Computed values

PBE+D3(BJ) predicts that nevskite (BiSe) [P-3m1] (-4.5% biaxial strain in the (0001) plane) has a cell volume per atom of 28.1 Å3/atom. As measured, unstrained BiSe (Fm-3m) has a volume of 26.87 Å³/atom (diffraction).

PBEsol predicts that VTa5N6 [#174] (+1% uniaxial strain along [1-100]) has a cell volume per atom of 11.0 Å3/atom.

PBE predicts that FePd [#166] has a cell volume per atom of 13.9 Å3/atom.

PBEsol predicts that V2HfBaO7 [#74] has a cell volume per atom of 11.9 Å3/atom.

PET-OMat-S+D3(BJ) (machine-learned potential) gives AlGa5P4As2 [#8] (-1.5% biaxial strain in the (100) plane) a cell volume per atom of 20.7 Å3/atom.

PBE+U predicts that NaMn4V3O12 [Im-3] has a cell volume per atom of 10.5 Å3/atom.

SevenNet-l3i5 (machine-learned potential) gives Sr2BiTaO6 [P4/mmm] a cell volume per atom of 15.6 Å3/atom.

rev-vdW-DF2 gives PbSnSSe [Amm2] (+0.8% uniaxial strain along [100]) a cell volume per atom of 26.6 Å3/atom.

PBE gives HgCdAsBr [#160] a cell volume per atom of 33.2 Å3/atom.

PET-OMAD-S (machine-learned potential) predicts that wurtzite silicon carbide has a cell volume per atom of 10.4 Å3/atom. In experiments on it, the volume is 10.34 Å³/atom (diffraction).

PBE+D4 gives Sr2Hg2CTe [P-6] (at 0.5 GPa) a cell volume per atom of 26.4 Å3/atom.

r2SCAN+D4 predicts that In2GaAs3 [P3m1] (+3% biaxial strain in the (0001) plane) has a cell volume per atom of 27.4 Å3/atom.

MACE-MPA-0 (machine-learned potential) gives Al5NiTi2 [#3] (at 4 GPa) a cell volume per atom of 14.9 Å3/atom.

r2SCAN gives VTaC2 [P4/mmm] a cell volume per atom of 10.2 Å3/atom.

PET-OMat-S (machine-learned potential) gives Ge2SeTe [#166] a cell volume per atom of 24.9 Å3/atom.

PBEsol predicts that Mg2Zn5O7 [R3m] has a cell volume per atom of 11.9 Å3/atom.